DFT results

Formula, Symmetry, System, Functional, Cell volume per atom [Å3/atom], measured
Hg₂STe, "R3̄m, no. 166", -, LDA, 23.0, -
V-Re-Ir compound VReIr₆, "P6̄m2, no. 187", ε_biax = -1.5% in the (101̄0) plane, PET-OMat-S (machine-learned potential), 14.0, -
Hg₂AsF, "R3m, no. 160", under 3 GPa pressure, CHGNet 0.3.0 (machine-learned potential), 19.4, -
GeSi₄C₅, "P3m1, no. 156", -, GFN1-xTB (tight binding), 11.5, -
TiGe, F-43m, -, PET-OMat-S (machine-learned potential), 25.0, -
Ba₂TiZrO₆ (barium titanium zirconium oxide), "Fm3̄m, no. 225", -, PBEsol+U, 13.8, -
Ag2Cu3Se4, P-43m, -1.6% biaxial strain in the (001) plane, PBEsol, 20.9, -
lithium tellurite (Li₂TeO₃), "Cc, no. 9", -, LDA, 11.7, Li2TeO3 (C2/m): volume = 27.53 Å³/atom (diffraction)